{"compound": "copper dibromide", "space_group": "P-3m1", "method": "r2SCAN+rVV10", "density of states within about 0.2 eV of the Fermi energy [states/eV per atom]": 1.010, "⟨vF⟩ [10⁵ m/s]": 1.706, "spin polarization near EF [%]": -99.59, "largest local spin magnetic moment μ_spin [μB]": 0.464, "measured": "CuBr2 (C2/m): ordered moment = 0.39 μB (for Cu, at 1.8 K, by neutron diffraction, on a powder)"}
{"compound": "SrMnPb2", "space_group": "I4/mmm", "method": "DFT (LDA)", "remark": "not the ground state", "atomic volume [Å³/atom]": 27}
{"compound": "CaBaTi2O6", "space_group": "Pmm2", "method": "DFT-PBE", "formation enthalpy [eV atom⁻¹]": -3.1}
{"compound": "NbWS4", "space_group": "Cm", "system": "-3% uniaxial strain along [010]", "method": "r2SCAN+D3(BJ)", "cell length a [Å]": 12.27, "cell length b [Å]": 3.157, "cell parameter along the c axis [Å]": 5.692, "ρ_calc [g/cc]": 6.185, "average nearest-neighbour interatomic distance [Å]": 2.411, "minimum distance from S to its nearest neighbors [Å]": 2.403}